DFT results

DFT (PBE) predicts that ScInN2 (P4/nmm) (remark: doubtful) has a mean electronic relative permittivity of 9.919 and a long-wavelength refractive index (mean over directions) of 3.150.
HSE06@PBE predicts that Pb3SO6 (Cmcm) has a calculated smallest direct gap of 3.916 eV.
HSE06@PBE predicts that rutile GeO2 (+1.6% axial strain along [100] at fixed cross-section) has a calculated smallest direct gap of 2.808 eV. When unstrained GeO2 (rutile, P42/mnm) is measured, the band gap is 4.68 eV (10 K, optical absorption).
optB86b-vdW gives TaCoCuAl (Pmm2) a formation energy of -0.06 eV per atom.
MACE-MPA-0 (machine-learned potential) gives Li2BiNbO6 (R3) a volume of 11.7 Å³ per atom.
DFT (PBEsol) gives double perovskite Cs2NaInF6 a volume of 17.4 Å³ per atom. Experimentally, it has a volume of 17.65 Å³/atom (diffraction).
PET-OMAD-S (machine-learned potential) predicts that W3Al (Pm-3n) (lattice parameters set to V3Al values) has a longitudinal speed of sound in a polycrystal of 6.232 km/s, a transverse speed of sound in a polycrystal of 3.341 km/s and an elastic Debye temperature of 467.5 K.
PBE+D3(BJ) predicts that laitakarite (Bi4Se3) (R-3m) (+3% biaxial strain in the (11-20) plane) has a lattice constant c of 40.70 Å, a density of 8.228 g/cm³, a mean distance to the nearest neighbour of 2.964 Å, a shortest distance from Se to its first shell of neighbours of 2.896 Å, a longest distance from Se to its first shell of neighbours of 3.126 Å and a strain normal to the (11-20) plane of -2.143 %. As measured, unstrained Bi4Se3 (laitakarite type, R-3m) has a = 4.27, c = 39.97 Å.
DFT (PBE) gives GaAlN2 (Cm) a mean electron effective mass of 0.23 electron masses.
EAM (force field) gives CoNi2Cu2 (R3m) (under biaxial strain of +1.5% in the (0001) plane, other dimensions fixed) an energy relative to the unstrained cell of 5.268 meV/atom and a mean in-plane stress, positive in tension of 4.770 GPa.
DFT (PBEsol) gives GaB2N2P (P3m1) a calculated smallest direct gap of 0.694 eV.
r2SCAN meta-GGA predicts that HfTi2V2N5 (R-3m) (under uniaxial strain of +1.6% in the [0001] direction) has a mean transverse strain of -0.490 %.
LAK predicts that Pb6SSe3Te2 (Pm) (+3% uniaxial strain along [001]) (remark: doubtful) has a mean electron effective mass of 0.18 electron masses.
DFT (PBEsol) predicts that Ga4Sb3As (P-43m) has a volume of 27.1 Å³ per atom.
DFT (PBEsol) predicts that MgCdZn2O4 (Amm2) has a calculated band gap of 0.66 eV.
DFT (PBEsol) predicts that orthorhombic ZnSiN2 (Pna21) (+0.75% uniaxial strain along [100]) has a mean electron effective mass of 0.33 electron masses.
DFT (PBE) predicts that BaBe3O4 (P-62c) (remark: doubtful) has a hole mass (harmonic mean over directions) of 1.764 m_e.
RPBE predicts that an isolated sheet of VS2 has a net magnetic moment of 0.32 μB per atom.
SCAN gives LiNbO3-type GaFeO3 (R3c) (remark: not the ground state) a net magnetic moment of 1.00 μB per atom. When GaFeO3 (orthorhombic Pc2_1n, Pna21) is measured, the saturation moment per atom is 0.09 μB (ceramic, 5 K, vibrating sample magnetometry).
vdW-DF2 predicts that InGa2B3N6 (P3m1) has a hole mass (harmonic mean over directions) of 1.021 m_e.
SevenNet-0 (machine-learned potential) gives TaNbN2 (P3m1) a formation energy of -0.79 eV per atom.
r2SCAN+rVV10 gives Pt2Co2SiSn3 (Pm) (lattice parameters set to Pt2Co2SiGe3 values) a density of states within about 0.2 eV of the Fermi level of 0.264 states/eV per atom.
GFN1-xTB (tight binding) gives InGa2Al3P6 (Cm) a volume of 22.4 Å³ per atom.
PBE+D3(BJ) predicts that AsCl5 (P2_1/c) has a mean distance to the nearest neighbour of 2.202 Å and a mean distance from the As site to its 5 nearest neighbours of 2.207 Å.
PW91 gives In2SbAlN4 (I-4) a volume of 15.7 Å³ per atom.
MACE-MPA-0 (machine-learned potential) gives In4P2AsSb (R3m) a shear modulus (Hill average) of 20.51 GPa, a Young's modulus (Hill average) of 54.55 GPa, an elastic constant C11 of 87.34 GPa, an elastic constant C12 of 39.22 GPa, an elastic constant C13 of 34.24 GPa and an elastic constant C33 of 89.99 GPa.
DFT (PBEsol) predicts that CuAu-ordered Ga2AsP (P-4m2) (-1.5% biaxial strain in the (001) plane) has a mean electron effective mass of 0.32 electron masses.
DFT (PBEsol) gives RuVO4 (Cmmm) (+0.5% (001) biaxial strain) a density of states within about 0.2 eV of the Fermi level of 0.561 states/eV per atom, an energy relative to the unstrained cell of 0.593 meV/atom and a mean in-plane stress, positive in tension of 2.343 GPa.
DFT (PBEsol) predicts that GeSiO4 (P21) (-1% biaxial strain in the (001) plane) has an energy relative to the unstrained cell of 0.420 meV/atom and a mean in-plane stress, positive in tension of -0.485 GPa.
DFT (PBE) gives MgZn3Cd2O6 (Cm) a calculated band gap of 0.58 eV.
vdW-DF-cx gives Sn3TeSSe4 (Cm) a volume of 26.8 Å³ per atom.
DFT (PBEsol) predicts that Nb2VN3 (P-6m2) has a density of states within about 0.2 eV of the Fermi level of 0.148 states/eV per atom.